DFT results

* monoclinic sodium hydroxide (P2_1/m, monoclinic), (010) slab, 11.8 Å film: HSE06@PBE theoretical Eg (direct) 4.330 eV
* SOD-zinc oxide: MACE-MPA-0+D3(BJ) (machine-learned potential) cell volume per atom 15.0 Å^3/atom [experiment: ZnO (P63mc): volume 11.80 Å³/atom (diffraction)]
* GeSi2 (Cm, monoclinic), Ga on the Ge site (site 4 of 4), 1 in 12: LDA (remark: doubtful: it includes the strain energy of another functional's geometry) energy of substitution 0.46 eV
* ZrSi3O8 (C2, monoclinic), N on the O site (site 2 of 4), 1 in 16: PW91 theoretical largest gap near EF 3.756 eV
* epsilon-Au3In, (100) slab, 7.0 Å film: LDA theoretical energy band gap 0.00 eV
* nickel copper oxide NiCuO4 (Imma, orthorhombic), (110) slab, 7.9 Å film: r²SCAN magnetic moment 0.15 μB/atom
* Ge5Si2C (P3m1, trigonal), neutral antisite C on the Si sublattice (site 1 of 2), 32-atom cell: GGA-PBEsol average outward displacement of the defect's nearest neighbors -0.280 angstrom, maximum host-atom displacement 0.302 angstrom
* PbCdSSe (R3m, rhombohedral): LDA orientationally averaged effective hole mass (harmonic average) 0.455 m₀, Voigt–Reuss–Hill shear modulus 21.95 GPa, E_VRH 59.26 GPa, elastic stiffness constant C11 92.57 GPa, elastic stiffness constant C12 52.25 GPa
* TiRhCu2Al8 intermetallic (P422, tetragonal), neutral Cu vacancy (site 1 of 2), 24-atom cell, from the pure elements: GGA-PBE (remark: doubtful: it includes the strain energy of another functional's geometry) defect formation energy 1.32 eV
* Ru3Co intermetallic (C2/m, monoclinic), (001) slab, 4.6 Å film: GGA-PBEsol workfunction 5.02 eV
* chalcopyrite zinc germanium arsenide: r²SCAN theoretical largest gap near EF 0.585 eV, theoretical E_gap (HOMO-LUMO) 0.585 eV [experiment: band gap 1.15 eV (chalcopyrite, 300 K)]
* LiGaSeS (Cm): PET-OMAD-S (machine-learned potential) E_form -0.85 eV per atom
* lanthanum yttrium oxide (LaYO3) (P3m1, trigonal), (11-20) slab, 3.8 Å film: GGA-PBEsol valence band maximum below the vacuum level 4.44 eV
* 6R-tantalum disulfide (R3m, rhombohedral), atomically thin sheet, 2 layers: GGA-PBE (remark: doubtful) workfunction 5.91 eV [experiment: TaS2 (P63/mmc): work function 5.6 eV]
* RuNbO4 (Cmmm), (100) surface, 9.7 Å film: GGA-PBEsol surface energy per unit area 1.23 J/m2
* Sn3GeSi2 (P3m1, trigonal): GGA-PBEsol theoretical E_gap (HOMO-LUMO) 0.027 eV
* zinc disulfide (ZnS2) (Pa-3, cubic): GGA-PBE length of lattice vector a 5.997 angstrom, crystal density 3.988 g cm⁻³, mean nearest-neighbour distance 2.234 angstrom, shortest interatomic contact 2.080 angstrom [experiment: a = 5.954 Å (pyrite, synthesized under high pressure)]
* ordered Sn0.2Ge0.2Si0.6 (R3m, rhombohedral), Sb on the Sn site (site 2 of 2), 1 in 6: GGA-PBEsol (remark: doubtful: it relaxed to a cell whose proportions differ from the given one's by over 8%) N(E) within ~0.4 eV of EF 0.149 states/eV per atom
* Ba3MgZn2B3O9F3 (R3, rhombohedral): SevenNet-l3i5 (machine-learned potential) cell volume per atom 14.2 Å^3/atom
* Ni6CuAg2In3 intermetallic (P-6m2, hexagonal): PET-OMat-S (machine-learned potential) Debye temperature ΘD from the average sound velocity 273.1 K
* YSc4N5 (I4/m), (001) surface, 6.8 Å film: r²SCAN mean nearest-neighbour distance 2.221 angstrom, height difference between the highest and lowest nuclei in the film 4.769 angstrom, shortest interatomic contact 2.192 angstrom
* SnO (Pmn21): HSE06+D3(BJ)-ATM theoretical Eg (direct) 2.587 eV [experiment: SnO (P4/nmm): smallest direct gap 2.5 eV]
* Al8P4SbAs3 (R3m, rhombohedral): GGA-PBEsol orientationally averaged effective hole mass (harmonic average) 0.258 m₀, Al2PAs–Al2PSb mixing energy (R3m endmembers as reference) 8.802 meV per atom
* WMoC2S2 (Cm, monoclinic), (010) slab, 5.6 Å film: GGA-PBE workfunction 5.30 eV